Calculated properties

Task: estimate the DFT (r2SCAN) result for cubic MgCu (Pm3̄m).
Answer: volume 15.2 Å³/atom

Task: estimate the r2SCAN+rVV10 result for triclinic GaV(P₂O₇)₂ (P1̄).
Answer: volume 12.2 Å³/atom

Task: estimate the r2SCAN+rVV10 result for tetragonal KPt₃Ga₄ (P4/mmm).
Answer: volume 18.9 Å³/atom

Task: estimate the r2SCAN+rVV10 result for rhombohedral RbBa₂Ca₂H₉ (R3̄m).
Answer: volume 16.4 Å³/atom

Q: What does r2SCAN+rVV10 give for H6SiC2P2O6 (R-3)?
A: The volume is 10.5 Å³/atom.

Q: What does DFT (r2SCAN) give for Mg6BeB14O26F4 (F23)?
A: The volume is 8.8 Å³/atom.

Q: What does DFT (r2SCAN) give for Zr5Pd5Cu2Au8 (P2/c)?
A: The volume is 17.0 Å³/atom.

Task: estimate the r2SCAN+rVV10 result for tetragonal BaCuGeO (P4/nmm).
Answer: volume 18.3 Å³/atom

Task: estimate the DFT-PBEsol result for Ta9Sn3N4 (P-31m).
Answer: volume 15.6 Å³/atom

Task: estimate the r2SCAN+U result for clinopyroxene CaFeGe₂O₆.
Answer: volume 12.2 Å³/atom

As measured, RhGe (Pnma) has a volume of 15.01 Å³/atom (diffraction).
Task: estimate the DFT (r2SCAN) result for monoclinic RhGe (P2₁/c).
Answer: volume 14.6 Å³/atom

Q: What does r2SCANh give for Y6Al11GeN18 (P1)?
A: The volume is 12.4 Å³/atom.

Task: estimate the DFT (r2SCAN) result for monoclinic LuP₂O₂N₃ (P2₁/c).
Answer: volume 11.1 Å³/atom

Q: What does r2SCAN+rVV10 give for Ba12MoSn4P11 (P1)?
A: The volume is 31.5 Å³/atom.

Q: What does DFT (r2SCAN) give for trigonal MgZn₂N₂ (P3̄m1)?
A: The volume is 10.9 Å³/atom.

Q: What does DFT (r2SCAN) give for CaYPt2 (P4/mmm)?
A: The volume is 21.1 Å³/atom.